Computed values

According to MACE-MPA-0 (machine-learned potential), As1 Ba1 O6 Os1 (space group P312, #149) (remark: not the ground state) has an elastic stiffness c44 of 30.77 GPa, a ν_VRH of 0.311, a longitudinal wave speed cL in a polycrystal of 4.707 km s⁻¹, a speed of sound (shear waves, polycrystal) of 2.465 km s⁻¹ and a Debye temperature from elastic wave velocities of 332.1 K. According to HSE06 hybrid DFT, ZrSiO4 (space group I41/a) (on the lattice of ZrGeO4) has a calculated electronic band gap of 5.66 eV. Experimentally, unstrained ZrSiO4 (I41/amd) has a band gap of 7.1 eV (estimate from synchrotron-excited luminescence spectra). At the DFT (PBEsol) level, Cu3 Hg1 O2 (space group P2, #3) shows an E_f of -0.30 eV per atom. At the DFT (PBEsol) level, MoTiSiGe3 (space group C2) (-2.25% biaxial strain in the (010) plane, other dimensions held) shows an average DOS within approximately ±0.2 eV of the Fermi level of 0.437 states/eV per atom, a strain energy of 21.69 meV atom⁻¹ and a mean in-plane normal stress in the tension-positive convention of -11.17 GPa. At the DFT-LDA level, magnesium silicide (Mg₂Si) (space group Fm3̄m, #225) ((111)-plane biaxial strain: -1%) (remark: doubtful: the gap is so narrow that the bands may be crossed or inverted) shows a calculated electronic band gap of 0.09 eV. Experimentally, unstrained Mg2Si (Fm-3m) has a band gap of 0.77 eV (extrapolated to 0 K). At the r2SCAN meta-GGA level, Se4 Sr5 Te1 (space group Immm, #71) (constrained to the Ba₅Se₄Te lattice) shows an average nearest-neighbor distance of 3.307 Å and an average distance from the Sr site to its 6 nearest neighbors of 3.368 Å. According to r2SCAN meta-GGA, Al3 Ni5 (space group Cmmm, #65) has an average DOS within approximately ±0.2 eV of the Fermi level of 0.468 states/eV per atom, a polycrystalline shear modulus in the Voigt-Reuss-Hill approximation of 86.74 GPa, an E_VRH of 225.4 GPa, a ν_VRH of 0.299, a longitudinal wave speed cL in a polycrystal of 6.645 km s⁻¹ and a speed of sound (shear waves, polycrystal) of 3.557 km s⁻¹. When Al3 Ni5 (Cmmm) is measured, the Young's modulus is 196 GPa. According to HSE06 hybrid DFT, KBaBO3 (space group C2/m) has a calculated electronic band gap of 5.13 eV. At the r2SCAN meta-GGA level, magnesium germanium phosphide (MgGeP₂) (space group P4̄m2, #115) shows a cell parameter a of 3.846 Å, a lattice parameter c of 5.919 Å, a ρ_calc of 3.013 g cm⁻³, an average nearest-neighbor distance of 2.394 Å, a shortest bond length from Mg to its first coordination sphere of 2.497 Å and a maximum first-shell Mg–neighbour separation r_max of 2.497 Å. In the lab, MgGeP2 (sphalerite, F-43m) shows a density of 2.92 g/cm³ (298 K, X-ray). At the r2SCAN meta-GGA level, alpha-lead dioxide (-0.5% [100] uniaxial strain) shows a maximum first-shell O–neighbour separation r_max of 2.233 Å and an average transverse strain of 0.232 %. According to HSE06 hybrid DFT, In2 N1 O1 Sc4 Zr2 (space group I4/mmm, #139) has a longitudinal wave speed cL in a polycrystal of 5.911 km s⁻¹, a speed of sound (shear waves, polycrystal) of 3.284 km s⁻¹ and a Debye temperature from elastic wave velocities of 418.1 K. At the HSEsol level, Pd1 Pt1 Ta2 (space group Cmmm, #65) ((001)-plane biaxial strain: +0.5%) shows a V/N of 15.8 Å³ per atom. According to HSE06 hybrid DFT, P3 Y2 Zr1 (space group I4/mmm, #139) ((001)-plane biaxial strain: -0.5%) has a V/N of 20.7 Å³ per atom. According to r2SCAN meta-GGA, CuCrSe2 (space group R3m) has a net spin moment of 0.75 μ_B/atom. At the DFT-LDA level, zinc-blende cadmium telluride (space group F4̄3m, #216) (+4.5% [110] uniaxial strain) shows a V/N of 34.0 Å³ per atom. Experimentally, unstrained CdTe (F-43m) has a volume of 34.01 Å³/atom (diffraction). At the HSE06 hybrid DFT level, Be2Mg2Se3Te (space group R3m) shows a calculated electronic band gap of 1.98 eV.